Computed values

## TiTa₂ (No. 139), in the unit cell of TiV₂
HSE06 results
average DOS within approximately ±0.2 eV of the Fermi level: 1.270 states/eV per atom
mean Fermi speed: 4.761 10⁵ m/s

## D022-Mn₃Ga, ε_[001] = -2%, uniaxial
r²SCAN+rVV10 results
average DOS within approximately ±0.2 eV of the Fermi level: 0.522 states/eV per atom
mean Fermi speed: 3.338 10⁵ m/s
spin polarization ratio near the Fermi energy: -67.01 %
maximum atom-resolved spin moment: 3.680 Bohr magnetons
elastic strain energy: 2.099 meV atom⁻¹
σ_uniaxial (tensile > 0): -2.492 GPa
experiment: unstrained Mn3Ga (I4/mmm): ordered moment 3 μB (powder, for Mn, neutron diffraction)

## Rh₂PtInB (No. 123)
r²SCAN+rVV10 results
remark: doubtful: the average over energy may be far from the value at the Fermi level itself, and can even change the other way
average DOS within approximately ±0.2 eV of the Fermi level: 0.155 states/eV per atom

## Ti2WAl3 (Cmmm)
LDA results
average DOS within approximately ±0.2 eV of the Fermi level: 0.651 states/eV per atom

## Ta₄Mo (No. 166)
HSE06 results
average DOS within approximately ±0.2 eV of the Fermi level: 0.835 states/eV per atom
G_H: 78.11 GPa
isotropic Young's modulus in the Voigt–Reuss–Hill (VRH) scheme: 209.1 GPa
elastic tensor component C11: 312.1 GPa
elastic tensor component C12: 178.9 GPa
elastic tensor component C13: 152.1 GPa

## MnFe₂In (No. 225)
HSE06 results
remark: not the ground state
average DOS within approximately ±0.2 eV of the Fermi level: 0.616 states/eV per atom
spin polarization ratio near the Fermi energy: -67.46 %
maximum atom-resolved spin moment: 4.208 Bohr magnetons

## Ru₂Co₂Ni (No. 10), (001) biaxial strain, ε = -1%
r2SCAN results
average DOS within approximately ±0.2 eV of the Fermi level: 1.033 states/eV per atom
spin polarization ratio near the Fermi energy: -27.94 %
maximum atom-resolved spin moment: 2.063 Bohr magnetons
elastic strain energy: 4.191 meV atom⁻¹
direction-averaged in-plane stress σ_ip (positive for tension): -5.600 GPa

## WCoAl5 (P4/mmm)
HSE06 results
average DOS within approximately ±0.2 eV of the Fermi level: 0.494 states/eV per atom